{"formula": "MgRh4Al3", "sg": "Cmmm, no. 65", "xc": "r²SCAN", "volume [Å³/atom]": 13}
{"formula": "CaLa2PbO6", "sg": "R-3, no. 148", "xc": "MACE-MPA-0 (machine-learned potential)", "volume [Å³/atom]": 16}
{"formula": "B2 AgSc", "xc": "GGA-PBEsol", "volume [Å³/atom]": 19, "experiment": "volume 19.86 Å³/atom (diffraction)"}
{"formula": "SeO2Cl2", "sg": "Fdd2, no. 43", "xc": "r2SCAN+D3(BJ)", "volume [Å³/atom]": 22}
{"formula": "Nb4VC4", "sg": "I4/m, no. 87", "xc": "MACE-MPA-0 (machine-learned potential)", "volume [Å³/atom]": 12}
{"formula": "Ni5Al3", "sg": "P3m1, no. 156", "xc": "PET-OMat-S (machine-learned potential)", "volume [Å³/atom]": 12}
{"formula": "SrFeAl2", "sg": "Cmcm, no. 63", "xc": "r²SCAN", "remark": "not the ground state", "volume [Å³/atom]": 22}
{"formula": "V4Pd5Pt3", "sg": "C2, no. 5", "xc": "r²SCAN", "volume [Å³/atom]": 14}
{"formula": "Ag3AsO4 (silver(I) arsenate)", "sg": "P-43n, no. 218", "xc": "GGA-PBEsol", "volume [Å³/atom]": 14, "experiment": "volume 14.31 Å³/atom (diffraction)"}
{"formula": "V2Si", "sg": "I4/mcm", "xc": "r²SCAN", "volume [Å³/atom]": 13}
{"formula": "CaN6", "sg": "Fddd, no. 70", "case": "-2.4% biaxial strain in the (100) plane", "xc": "r²SCAN", "volume [Å³/atom]": 13}
{"formula": "CuGa2Te4", "sg": "I-42m, no. 121", "case": "started as Fmm2", "xc": "PET-OMAD-S (machine-learned potential)", "volume [Å³/atom]": 28}